Computed values

Crystal  Symmetry  Theory  E_f [eV per atom]  measured
IrPtSe2IF  P-1  rev-vdW-DF2  -0.46  -
germanium(II) selenide  Cc  optB86b-vdW  -0.23  GeSe (Pnma): formation enthalpy -50.3 kJ/mol (298.15 K)
Hf2SrBaO6  P4/mmm  r2SCAN meta-GGA  -3.63  -
Sn17Ti5Au2O48  C2  r²SCANh  -1.96  -
CdHg2MgGe2Si2P8  P-4  r2SCAN meta-GGA  -0.21  -
Bi2OS2  P4/nmm  r²SCAN+D4  -0.78  -
KMoO4H  P2_12_12_1  r2SCAN meta-GGA  -1.95  -
Cd7Pt3  Imm2  r2SCAN meta-GGA  -0.29  -
Ga8Pt5Cs  P4/mbm  r2SCAN meta-GGA  -0.42  -
Lu2SCl4  Pnna  r2SCAN meta-GGA  -2.50  -
GaPtTe3Cl  P-3m1  r²SCAN+D4  -0.62  -
Ir4LuB4  P4_2/n  r2SCAN meta-GGA  -0.58  -
W4Nb5CsSi18N36  Amm2  r2SCAN meta-GGA  -1.15  -
Au11PtTa3Ti17C16  Cm  r2SCAN meta-GGA  -0.76  -
NaLi3Mg2Ge2Se8  P1  HSEsol  -1.00  -
corundum-type Nb2Mg4O9  -  r2SCAN meta-GGA  -3.02  formation enthalpy -4424 kJ/mol (powder, DSC heat of reaction of MgO with Nb2O5)
Ca2HfZr2C3O2  I4/mmm  r2SCAN meta-GGA  -1.81  -
Pt21As8  Fm-3m  r²SCAN+rVV10  0.00  -
Pb2Ba3O3  P4/nmm  r²SCAN+rVV10  -2.10  -
MgAgSiTe3  P-31m  r²SCAN+rVV10  -0.39  -
IrInSc6Bi8Sr16O48  P-1  r²SCANh  -2.50  -
MoSi2N4  P63/mmc  r²SCAN+rVV10  -1.17  -
BeMgSi2P4  I-4  HSE06 hybrid DFT  -0.42  -
Hf4Ge5Se5  I4mm  r²SCAN+rVV10  -0.90  -